Computed values

Task: estimate the r2SCAN+rVV10 result for ZnGeBiAs (0001) [R3m].
Answer: surface formation energy 0.29 J/m2

Task: estimate the r2SCAN result for Ga2GeS4 [C2/m].
Answer: magnetic moment 0.00 μB per atom

Q: What does r2SCAN+rVV10 give for hydrohalite (NaCl·2H2O)?
A: The formation energy is -1.33 eV/atom.

Task: estimate the HSE06 result for Mg2In2Se4S [P-3m1].
Answer: calculated minimum vertical gap between the valence and conduction bands 1.73 eV, calculated electronic band gap E_g with SOC included 1.60 eV, crystal density 4.40 g/cm³ and ΔE vs. competing phases 38 meV per atom

Task: estimate the the study of a defect (r2SCAN+rVV10, along one configuration coordinate) result for a Ru-for-Se substitution in Au2(SeO3)2(SeO4) [Cmc2_1].
Answer: FWHM of the defect emission band at 300 K 0.41 eV and defect electron-phonon coupling strength (Huang-Rhys S) 4.2

Q: What does HSE06, as a correction to r2SCAN+rVV10 give for RbAu(SeO4)2 (1 0 -1) [C2/m]?
A: The HSE06 ionization potential is 8.99 eV and the HSE06 electron affinity is 5.87 eV.

Q: What does r2SCAN give for MnZr2N3 [Immm]?
A: The max. atomic moment is 2.07 Bohr magnetons, the magnetisation μ_0M is 0.00 T, the Fermi-level spin polarization magnitude is 0.00 % and the energy by which FM order is favored over the best competing order is -24 meV per magnetic atom.

Q: What does r2SCAN give for Ta4NiGa [P4/mcc]?
A: The elongation of the equilibrium crystal shape is 1, the flatness of the equilibrium crystal shape is 1.03, the mean surface energy of the equilibrium morphology is 2.76 J/m2, the formation energy E_f of 5 nm NPs is 0.058 eV/atom and the equilibrium crystal shape (ECS) sphericity Ψ is 0.97.

Task: estimate the r2SCAN result for Ag7Ga [P4/mmm].
Answer: G 26 GPa and Young's modulus E 73 GPa

Task: estimate the a calculation of effective masses (r2SCAN on HSE06's structure, without spin-orbit coupling) result for erbium pyrogermanate (Er2Ge2O7) [Fd-3m].
Answer: mean hole effective mass m_h* 2.48 m_e, lowest hole effective mass in any crystal direction 2.48 m_e, largest principal effective mass of holes 2.48 m_e, valence-band DOS effective mass 10.65 m_e, energy separation between the highest and second-highest valence bands at the VBM k-point 0.17 eV and minimum VB1–VB2 splitting over states near the VBM 0.00 eV

Q: What does r2SCAN+rVV10 give for RuZnB [Fddd]?
A: The volume is 12.1 Å3/atom.

Q: What does HSE06 give for high quartz (silicon dioxide)?
A: The calculated minimum vertical gap between the valence and conduction bands is 7.70 eV.
As measured, SiO2 (P42/mnm) has an optical gap of 8.75 eV (single crystal, 290 K, optical absorption threshold).

Task: estimate the r2SCAN+rVV10 result for CdZn3Ge4N8 [P1].
Answer: crystal density 6.31 g/cm³, ΔE vs. competing phases 16 meV per atom and cohesive energy 4.13 eV/atom

Task: estimate the r2SCAN result for ordered HgTe0.75S0.25 (1 1 4) [P-4m2].
Answer: surface formation energy 0.14 J/m2

Q: What does r2SCAN give for TaPd7 [I4/mmm]?
A: The bulk modulus is 198 GPa.

Task: estimate the r2SCAN result for the (010) surface of Mg2SnGeN4 [Pmn21].
Answer: surface formation energy 1.36 J/m2